Simulation summary

rhombohedral MgIrP₂ [R3m, #160], under an applied pressure of 1 GPa
functional: PBE
a: 3.856 Å
c: 19.34 Å
calculated density: 5.569 g/cm3
avg. NN distance r_NN: 2.318 Å
shortest Mg–neighbor distance in the first coordination shell: 2.493 Å
maximum first-shell bond length around magnesium: 2.594 Å

fcc cobalt metal
functional: SevenNet-0 (machine-learned potential)
B_0: 123 GPa
lab value: bulk modulus = 182 GPa (300 K)

tetragonal TiTaN₂ [P4/mmm, #123]
functional: PBEsol
remark: doubtful
avg. Fermi velocity v_F: 8.102 10⁵ m/s

zincblende tin monocarbide
functional: PBEsol
a: 5.032 Å
calculated density: 6.813 g/cm3
avg. NN distance r_NN: 2.179 Å
shortest C–neighbor distance in the first coordination shell: 2.179 Å
maximum first-shell bond length around carbon: 2.179 Å

Zn3InAlO6 [R3m], -1% biaxial strain in the (0001) plane
functional: PBEsol
average volume per atom: 11.4 Å³ per atom

hexagonal tin(IV) oxide (SnO₂) [P6₃22, #182]
functional: PBE
computed lowest direct band-gap energy E_dir: 1.979 eV
lab value: SnO2 (tetragonal, P42/mnm): band gap = 3.6 eV

orthorhombic CoNi₃Si₈ [Cmmm, #65], +2.25% [100]/[001] shear strain
functional: GFN1-xTB (tight binding)
strain energy: 0.201 meV atom⁻¹
shear component of the stress tensor: 0.177 GPa

rhombohedral barium metagermanate (BaGeO₃) [R32, #155]
functional: PBE
remark: doubtful
a: 6.074 Å
mean distance d_avg of the 3 nearest atoms from the Ba site: 2.450 Å